First-principles data

crystal & symmetry & case & theory & remark & computed band gap [eV] & measured \\
\hline
Ni3Sn-type La3Al (0001) surface & P63/mmc, #194 & 13.4 Å film & HSE06 & - & 0.00 & bulk La3Al (P63/mmc): band gap = 0 eV (a metal, no gap) \\
rhombohedral SrHfP2 (11-20) surface & R3m, #160 & 9.6 Å film & HSE06 & - & 0.27 & - \\
Cu5Si & P-62m & (10-10) surface, 7.6 Å film & HSE12s & - & 0.00 & - \\
hexagonal MgLaCu (10-10) surface & P-62m, #189 & 19.8 Å film & HSE06 & - & 0.00 & - \\
trigonal Au7In6Sb2 (10-10) surface & P-3m1, #164 & 7.9 Å film & r2SCAN+SOC & - & 0.00 & - \\
Ta5RhPt4 & P4/mmm & (101) surface, 8.3 Å film & r2SCAN & - & 0.00 & - \\
Cs2SrMnBr6 & P-3m1 & (10-10) surface, 13.3 Å film & PBEsol & - & 1.85 & - \\
MnFe3Ni8 & Fmmm & - & HSE06 & - & 0.00 & - \\
tetragonal Ba2CuO4 (001) surface & I4/mmm, #139 & 6.4 Å film & r2SCAN & - & 0.00 & - \\
tetragonal RuRhCo & I4mm, #107 & - & r2SCAN & - & 0.00 & - \\
W2RuNi & - & (100)-oriented slab, about 8 Å thick ({110} on the underlying tetragonal axes), with Co for the outermost Ni & vdW-DF3-opt2 & - & 0.00 & - \\
monoclinic IrNi5 (100) surface & C2/m, #12 & 15.0 Å film & HSE06 & - & 0.00 & - \\
Rh3Sn & Pm-3m & - & HSE06 & - & 0.00 & - \\
orthorhombic HfRhAs (001) surface & Pnma, #62 & 11.3 Å film & AM05 & - & 0.00 & - \\
tetragonal Nb2IrSi2 & P4/mbm, #127 & - & r2SCAN & - & 0.00 & - \\
monoclinic Mn3Pd7 (100) surface & C2/m, #12 & 6.8 Å film & PBEsol+DMFT & not the ground state & 0.00 & - \\